{"compound": "cobalt distannide (CoSn2)", "space_group": "I4/mcm, No. 140", "method": "r²SCAN", "cell volume per atom [Å³ per atom]": 18.0, "expt.": "volume 18.42 Å³/atom (diffraction)"}
{"compound": "Ge5SiAsP5", "system": "freestanding sheet", "method": "GGA-PBE", "remark": "doubtful", "E_vac − E_VBM [eV]": 5.69}
{"compound": "NbWS3Se", "space_group": "P1, No. 1", "system": "Te substitutional on Se (next to 2 Nb and 1 W), on 1 of 4 sublattice sites", "method": "rVV10", "ΔE_sub [eV]": 0.85}
{"compound": "TiNbGeSi3", "space_group": "C2, No. 5", "method": "r²SCAN", "unit cell dimension a [angstrom]": 4.846, "lattice parameter b [angstrom]": 8.408, "lattice parameter c [angstrom]": 4.962, "crystallographic density Dx [g/cm³]": 5.601, "average distance from each atom to its closest neighbor [angstrom]": 2.562, "lattice angle β of the conventional cell [deg]": 119.2}
{"compound": "TaNbWP3", "space_group": "P3m1", "system": "V substituting for Ta, 1 in 4", "method": "r²SCAN", "density of states N(E) averaged over approximately EF ± 0.4 eV [states/eV per atom]": 0.346}
{"compound": "Mg4AsBr3Cl2", "space_group": "P31m, No. 157", "system": "neutral Mg vacancy defect (next to 2 As and 3 Br), 30-atom host supercell", "method": "r²SCAN", "cell spin magnetic moment [μ_B]": 2, "maximum local spin moment [μ_B]": 0.365}
{"compound": "Ge3Si3N8", "space_group": "P-6, No. 174", "system": "neutral N vacancy defect (next to 3 Si), 28-atom cell, μi = μi(pure element)", "method": "RPBE", "remark": "doubtful: it includes the strain energy of another functional's geometry", "E_form [eV]": 5.09}
{"compound": "Ga2TeSe", "space_group": "R3m, No. 160", "system": "freestanding sheet, N = 3 layers", "method": "PBE+D3(BJ)", "remark": "doubtful", "E_vac − E_VBM [eV]": 4.51}